Computed values

Compound, Symmetry, Case, observed, Functional, Result
RuHf2NbO8, Cmm2, -, -, DFT (PBE), length of lattice vector a 6.796 Å; b-axis lattice constant 6.812 Å; lattice constant c 6.278 Å
Ba3Sr3P4O16, C2/m, "point defect F_O (site 1 of 6), 1 of 16 replaced", -, DFT (PBEsol), length of lattice vector a 14.09 Å; b-axis lattice constant 5.499 Å; lattice constant c 9.641 Å; mean nearest-neighbor distance dNN of the dopant site 2.386 Å; ΔV_atom/V_atom 2.523 %
Si3Ge3N8, Pm, -, -, DFT (PBEsol), length of lattice vector a 7.813 Å; b-axis lattice constant 2.994 Å; lattice constant c 7.844 Å
Si3GeC4, P-43m, -, -, DFT (PBE), length of lattice vector a 4.435 Å
TaNbO5, P2/m, -, -, DFT (PBEsol), length of lattice vector a 5.682 Å; b-axis lattice constant 3.558 Å; lattice constant c 11.98 Å
Hf3WAl2C2, P3m1, -, -, DFT (r2SCAN), length of lattice vector a 3.190 Å; lattice constant c 14.06 Å
LaPd2Sb2, P4/nmm, -, "a = 4.568, c = 10.266 Å (polycrystal)", DFT (r2SCAN), length of lattice vector a 4.696 Å; lattice constant c 10.42 Å
W4SSe7, P3m1, -, -, PBE+D3(BJ), length of lattice vector a 3.264 Å; lattice constant c 25.41 Å
InBNP, R3m, "point defect S_P, S doping level: 14.3%", -, DFT (PBE), length of lattice vector a 3.397 Å; lattice constant c 17.12 Å; mean distance between the dopant and its 3 nearest neighbours 2.212 Å; ΔV_atom/V_atom 1.051 %
BiNbO4, Pnna, "N substituting for O (2-fold site), 1 in 32", -, DFT (PBE), length of lattice vector a 5.812 Å; b-axis lattice constant 11.87 Å; lattice constant c 5.084 Å; mean nearest-neighbor distance dNN of the dopant site 2.052 Å; ΔV_atom/V_atom 0.738 %
HfO2, Pca21, "point defect Nb_Hf, 1 of 8 replaced", -, DFT (PBEsol), length of lattice vector a 5.217 Å; b-axis lattice constant 5.002 Å; lattice constant c 5.037 Å; mean distance between the dopant and its 7 nearest neighbours 2.115 Å; ΔV_atom/V_atom -0.610 %
Nb2MoN3, P-6m2, "Ta substituting for Nb, 1 in 8", -, DFT (PBEsol), length of lattice vector a 2.911 Å; lattice constant c 8.503 Å; mean distance between the dopant and its 6 nearest neighbours 2.200 Å; ΔV_atom/V_atom 0.040 %
TiSiO4, P21, -, -, DFT (PBEsol), length of lattice vector a 5.588 Å; b-axis lattice constant 9.111 Å; lattice constant c 5.589 Å; lattice angle β of the conventional cell 120.0 degrees
SiGe, Imm2, "point defect S_Ge (site 1 of 5), S doping level: 10%", -, DFT (PBEsol), length of lattice vector a 3.890 Å; b-axis lattice constant 3.872 Å; lattice constant c 28.77 Å; mean distance between the dopant and its 4 nearest neighbours 2.838 Å; ΔV_atom/V_atom 1.929 %
θ-Al2O3, -, "point defect Si_Al (6-fold site), 1 of 12 replaced", -, DFT (PBEsol), length of lattice vector a 11.82 Å; b-axis lattice constant 2.920 Å; lattice constant c 5.705 Å; mean distance between the dopant and its 6 nearest neighbours 1.846 Å; ΔV_atom/V_atom 1.029 %
Sb4S3Te3, Cm, -, -, PBE+D3(BJ), length of lattice vector a 19.25 Å; b-axis lattice constant 4.073 Å; lattice constant c 7.041 Å; ρ 5.859 g cm⁻³; average nearest-neighbor distance 2.818 Å; lattice angle β of the conventional cell 97.39 degrees
Ga3AlAs4, P3m1, -, -, DFT (PBEsol), length of lattice vector a 4.011 Å; lattice constant c 13.20 Å
GaAl5As6, Cm, "point defect S_As (site 1 of 6), 1 of 18 replaced", -, DFT (r2SCAN), length of lattice vector a 14.85 Å; b-axis lattice constant 4.003 Å; lattice constant c 9.560 Å; mean distance between the dopant and its 4 nearest neighbours 2.464 Å; ΔV_atom/V_atom -0.096 %
Ga6AsSb5, Pmm2, "point defect Zn_Ga (site 1 of 4), 1 of 12 replaced", -, DFT (PBEsol), length of lattice vector a 4.260 Å; b-axis lattice constant 12.85 Å; lattice constant c 5.987 Å; mean distance between the dopant and its 4 nearest neighbours 2.589 Å; ΔV_atom/V_atom -0.865 %
Pt3SSe5, P3m1, "point defect Cl_Se (site 4 of 5), Cl doping level: 5%", -, PBE+D3(BJ), length of lattice vector a 3.737 Å; lattice constant c 14.41 Å; mean distance between the dopant and its 3 nearest neighbours 2.568 Å; ΔV_atom/V_atom 0.462 %
PbFCl, Pmmn, "point defect O_F, (100)-oriented, in-plane biaxial strain of -2%, 1 of 8 sites doped", -, DFT (PBEsol), length of lattice vector a 3.987 Å; b-axis lattice constant 4.139 Å; lattice constant c 7.050 Å; mean distance between the dopant and its 4 nearest neighbours 2.393 Å; ΔV_atom/V_atom -0.426 %
GaPb3, P63/mmc, -, -, DFT (PBE), length of lattice vector a 6.843 Å; lattice constant c 5.784 Å
Ag5CdSn2, Pmm2, "point defect Mg_Cd, 1 of 4 replaced", -, DFT (PBEsol), length of lattice vector a 4.748 Å; b-axis lattice constant 6.033 Å; lattice constant c 5.219 Å; mean distance between the dopant and its 12 nearest neighbours 2.989 Å; ΔV_atom/V_atom -0.441 %
HfTiN2, Pmmm, under +0.5% of biaxial strain in the (100) plane ({110} on the underlying cubic axes), -, DFT (PBEsol), length of lattice vector a 3.082 Å; b-axis lattice constant 3.111 Å; lattice constant c 4.389 Å